GLLB-SC predicts that Ba3Se2Te in P-3m1, trigonal has a direction-averaged hole mass mh (harmonic mean) of 0.621 m0.
DFT-PBEsol predicts that Cs2SrSn2Se2S2 in C2/m (remark: without LO-TO splitting) has a top zone-centre optical mode of 280 cm⁻¹.
DFT-r2SCAN gives Co4NbTa4W2Zr in Amm2, orthorhombic a length of lattice vector a of 4.959 Å, a b lattice parameter of 8.677 Å, a c-axis lattice parameter of 8.504 Å, a ρ of 13.72 g/cm^3, a ⟨dNN⟩ of 2.548 Å and a shortest bond length from Nb to its first coordination sphere of 2.604 Å.
DFT-r2SCAN gives O6OsRb2Sr in Fm-3m, cubic a me* of 0.87 m0.
DFT-r2SCAN predicts that BiSbS2O6F2 in Pm has a mean atomic volume of 16.9 Å^3/atom.
DFT-HSE06 gives Cu2MnO4Zr in Amm2, orthorhombic a net magnetization of 0.00 μB/atom.
PET-MAD-S 1.6 (machine-learned potential) gives GaSc4Zn3 in R-3m, rhombohedral (remark: without LO-TO splitting) a top zone-centre optical mode of 218 cm⁻¹.
DFT-PBEsol gives Al4AsInN4 in R3m, rhombohedral (remark: doubtful) a density of states within about 0.2 eV of the Fermi energy of 0.141 states/eV per atom.
PET-OMat-S (machine-learned potential) predicts that C4Mo2SiZr in P3m1, trigonal has a compression modulus of 186 GPa.
DFT-PBEsol gives Ag2Mg3Rh in P4/mmm, tetragonal an elastic modulus C33 of 99.19 GPa, an elastic modulus C44 of 62.12 GPa, a Poisson's ratio (Hill) of 0.287, a polycrystalline P-wave velocity of 4.660 km/s, an isotropic aggregate VS of 2.545 km/s and a ΘD (elastic) of 331.0 K.
HISS+SOC gives Cu2Rb2SSe in Amm2, orthorhombic (constrained to the Cs2Cu2SSe lattice) a theoretical band gap of 2.90 eV.
DFT-HSE06 gives GeO4Ti in Pmma, orthorhombic (constrained to the HfTiO4 lattice) a theoretical band gap of 3.48 eV.
PET-OMAD-S (machine-learned potential) predicts that Sn in Cmcm, orthorhombic has a mean atomic volume of 37.6 Å^3/atom. Experiment gives Sn (I41/amd) a volume of 27.05 Å³/atom (diffraction).
DFT-r2SCAN gives HfAsBi in P4/nmm a density of states within about 0.2 eV of the Fermi energy of 0.200 states/eV per atom.
DFT-r2SCAN gives C2VZr in P63/mmc, hexagonal a density of states within about 0.2 eV of the Fermi energy of 0.455 states/eV per atom.
DFT-r2SCAN predicts that O3PbTi in P21/m, monoclinic has a formation energy per atom of -2.53 eV/atom. Measurements on O3PbTi (P4mm) find a formation enthalpy of -1194 kJ/mol (298 K, Kubaschewski's thermochemical tables).
DFT (LDA) predicts that AlGaTe3 in Cc, monoclinic (remark: without LO-TO splitting) has a top zone-centre optical mode of 338 cm⁻¹.
revPBE0 gives B2CdO6Ti in R-3, rhombohedral a mean atomic volume of 10.3 Å^3/atom.
GAM gives Hg4MgSeTe4 in Imm2, orthorhombic (at p = 2 GPa) a mean atomic volume of 34.9 Å^3/atom.
PET-OMat-S (machine-learned potential) predicts that MgCd2Sc6In3 in C2/m (remark: doubtful: the cell and its end members may not have kept one structure) has a mixing enthalpy with respect to P4/mmm MgSc2In and P4/mmm CdSc2In of 0.548 meV atom⁻¹.
DFT-HSE06 predicts that HfO8PbSi2 in I-4m2, tetragonal has a mean atomic volume of 11.1 Å^3/atom.
DFT-PBEsol gives Ba2BrH2I in P4mm, tetragonal (remark: without LO-TO splitting) a top zone-centre optical mode of 832 cm⁻¹.
DFT-HSE06 predicts that O6PbTa2 in C2/m, monoclinic has a theoretical band gap of 4.27 eV.
DFT (LDA) predicts that O4WZn in I41/a, tetragonal (remark: doubtful: it includes the strain energy of another functional's geometry) has a formation energy per atom of -2.09 eV/atom. Measurements on O4WZn (P2/c) find a formation enthalpy of -293 kcal/mol, or -2.12 eV/atom (298 K).
r²SCAN0 gives Ba3OSe2 in P-3m1 (on the lattice of Ba3OS2) a theoretical band gap of 3.50 eV.
MACE-MPA-0 (machine-learned potential) predicts that AgNb4Pd in Cmmm, orthorhombic has a mean atomic volume of 17.4 Å^3/atom.
DFT-r2SCAN predicts that Ba2HfO6Zr in Fm-3m, cubic (-1% (001) biaxial strain) has a mean atomic volume of 14.4 Å^3/atom.
BEEF-vdW predicts that NbW2S4Te2 in Cm has a density of states within about 0.2 eV of the Fermi energy of 0.418 states/eV per atom.
DFT-r2SCAN predicts that Au3Cu2Sn in R32 has a formation energy per atom of 0.05 eV/atom.
DFT-HSE06 predicts that NiPd5 in Cmmm, orthorhombic has a net magnetization of 0.52 μB/atom.
DFT-PBEsol predicts that InZr4 in I4/m, tetragonal has a mean atomic volume of 21.9 Å^3/atom.
DFT-PBEsol predicts that BrLu3O4 in P4/mmm, tetragonal has a lowest optical phonon frequency at Γ (imaginary shown as negative) of -47.39 cm⁻¹, an average electronic part of the relative permittivity of 4.677, a polarization-averaged long-wavelength refractive index of 2.163 and an extraordinary minus ordinary refractive index of -0.202.